Simulation summary

compound  space group  case  method  remark  result  experimental value
B2 MgAg  -  -  GGA-PBEsol  -  cell volume per atom 17.7 A^3/atom  volume 18.16 Å³/atom (diffraction)
orthorhombic PAsO4  Pnma  -2.4% biaxial strain in the (001) plane  r2SCAN+rVV10  -  electron effective mass 1.15 m0  -
Mn2FePtPd4  Pmm2  -  MACE-MPA-0 (machine-learned potential)  not the ground state  lowest q = 0 optical phonon frequency ν_opt (minus sign if imaginary) 88.77 cm⁻¹  -
Ga3AlN2P2  P3m1  -  GGA-PBE  -  formation energy from the elements -0.29 eV per atom  -
orthorhombic LuPdGa2  Cmmm  -  WC  -  DOS within ~0.2 eV of EF 0.511 states/eV per atom  -
AlSb  F-43m  -  GGA-PBE  -  B0 49 GPa  bulk modulus 59 GPa (zincblende)
tetragonal In3O4Cl  P4/mmm  -  GGA-PBE  -  cell volume per atom 16.4 A^3/atom  -
trigonal AgCu2Sn  P3m1  -  PW91  -  formation energy from the elements 0.13 eV per atom  -
tetragonal SnO2  P42/nmc  -  HSE06 hybrid DFT  -  calculated Eg^dir 2.641 eV  SnO2 (P42/mnm): optical gap 3.63 eV (powder, diffuse reflectance)
cubic NaBr  Pm-3m  -  r2SCAN meta-GGA  -  calculated band gap 3.79 eV  NaBr (Fm-3m): band gap 7.4 eV
tetragonal CuI  P4/nmm  +1% uniaxial strain along [110]  DFT-LDA  without LO-TO splitting  highest-frequency Γ mode without LO–TO splitting 181 cm⁻¹  unstrained CuI (zinc blende (gamma), F-43m): highest zone-centre phonon 133.3 cm⁻¹ (single crystal, 10 K, first-order Raman scattering)
cubic NiBe  Pm-3m  -  r2SCAN meta-GGA  -  cell volume per atom 8.7 A^3/atom  -
monoclinic Ga6AlN7  C2/m  +1% biaxial strain in the (100) plane, other dimensions held  GGA-PBE  -  strain-induced change in total energy 2.931 meV atom⁻¹; mean in-plane stress σ∥ (positive = tensile) 4.800 GPa  -
orthorhombic BaTiO3  -  +2% biaxial strain in the (100) plane  GGA-PBEsol  without LO-TO splitting  highest-frequency Γ mode without LO–TO splitting 546 cm⁻¹  unstrained BaTiO3 (Amm2): highest zone-centre phonon 532 cm⁻¹ (Raman scattering)
WN  P63mc  -  vdW-DF  -  lowest q = 0 optical phonon frequency ν_opt (minus sign if imaginary) 85.07 cm⁻¹  -
orthorhombic GaAlNP  Pmm2  -  GGA-PBE  -  formation energy from the elements -0.48 eV per atom  -